First-principles data

Calculations on tetragonal NaIrSi<sub>3</sub> (#107) with r2SCAN meta-GGA yield a ρ of 5.98 g/cc, a cohesion energy of 4.72 eV atom⁻¹ and a Fermi-level density of states of 0.331 per eV per atom.
Calculations on orthorhombic Li<sub>2</sub>CuO<sub>2</sub> (#71) with r²SCAN+rVV10 yield a G of 50 GPa and a Young's modulus (Y) of 129 GPa.
With r2SCAN meta-GGA, we obtain for trigonal Li<sub>2</sub>AlF<sub>5</sub> (#147) a magnetic moment per atom of 0.00 Bohr magnetons per atom.
Calculations on Sm2Rh15 (R-3m) with GGA-PBE yield a bulk modulus B<sub>0</sub> of 190 GPa.
Calculations on orthorhombic LiIrSi (#43) with r2SCAN meta-GGA yield a magnetic moment per atom of 0.00 Bohr magnetons per atom.
With r2SCAN meta-GGA, we obtain for orthorhombic Ca<sub>3</sub>As<sub>4</sub> (#43) a computed minimum direct energy gap of 1.00 eV.
Calculations on rhombohedral Ca<sub>4</sub>CoO<sub>5</sub> (#166) with r²SCAN+U (remark: the magnetic order is undecided) yield a largest atom-resolved magnetic moment of 2.65 Bohr magnetons, a magnetization of 0.27 T and a ferromagnetic stabilization energy relative to the lowest competing magnetic order of 0.0 meV per magnetic atom.
Calculations on monoclinic TiTa<sub>4</sub>O<sub>5</sub> (#12) with GGA-PBE yield a ρ of 11.99 g/cc, a ΔE vs. competing phases of 326 meV atom⁻¹, a cohesion energy of 7.16 eV atom⁻¹ and a Fermi-level density of states of 0.29 per eV per atom.
With PBEsol+U+V (U and V by linear response), we obtain for Fe5F14 (C2) (element: Fe) a highest PBEsol+U+V on-site magnetic moment of 3.98 Bohr magnetons.
Calculations on orthorhombic Cs<sub>2</sub>PtAs<sub>2</sub> (#63) with B3LYP yield a computed minimum direct energy gap of 2.25 eV and a ρ of 5.38 g/cc.
With r²SCAN+D4, we obtain for orthorhombic HfH<sub>2</sub>(BH<sub>4</sub>) (#50) a volume per atom of 6.8 Å3/atom.
With HSE06 hybrid DFT, we obtain for MgBe2BP2O8(PO4) (P1) a magnetic moment per atom of 0.00 Bohr magnetons per atom.
Calculations on rhombohedral Cs<sub>3</sub>Mo<sub>2</sub>Br<sub>3</sub>Cl<sub>6</sub> (#160) with r²SCAN+U+rVV10 yield a heat of formation of -1.69 eV atom⁻¹.
Calculations on Mg4P2Te (R-3m) with r²SCAN+rVV10 yield a volume per atom of 21.2 Å3/atom.
With r²SCAN+rVV10, we obtain for MnPS4 (P-1) a largest atom-resolved magnetic moment of 3.60 Bohr magnetons, a magnetization of 0.00 T and a ferromagnetic stabilization energy relative to the lowest competing magnetic order of -8.6 meV per magnetic atom.
Calculations on tetragonal CoO<sub>2</sub> (#122) with r2SCAN meta-GGA yield a ρ of 2.67 g/cc and a cohesion energy of 4.33 eV atom⁻¹.
Calculations on Na2LiNi3O8 (R-3m) with r²SCAN+U (remark: the magnetic order is undecided) yield a magnetic moment per atom of 0.07 Bohr magnetons per atom.
With r²SCAN+U, we obtain for RbKMnCl5 (Pmmm) a magnetic moment per atom of 0.00 Bohr magnetons per atom.
When ScP (Fm-3m) is measured, the band gap is 1.1 eV (p to d gap). Calculations on rock-salt ScP with GGA-PBE yield a computed electronic band gap of 0.00 eV.
Experimentally, SrGaSiH (P3m1) has a volume of 19.00 Å³/atom (diffraction). With r²SCANh, we obtain for SrGaSiH (P3m1) a volume per atom of 18.7 Å3/atom.
With r2SCAN meta-GGA, we obtain for rhombohedral NaYb(CO<sub>3</sub>)<sub>2</sub> (#148) a volume per atom of 11.8 Å3/atom.
Calculations on tetragonal BiMnO<sub>4</sub> (#141) with r2SCAN meta-GGA yield a ρ of 6.50 g/cc, a ΔE vs. competing phases of 109 meV atom⁻¹ and a cohesion energy of 4.30 eV atom⁻¹.
Calculations on triclinic Tl<sub>3</sub>AlTe<sub>3</sub> (#2) with HSE06 hybrid DFT yield a computed minimum direct energy gap of 1.62 eV.
With r2SCAN meta-GGA, we obtain for orthorhombic CsRbO (#62) a computed electronic band gap of 1.72 eV.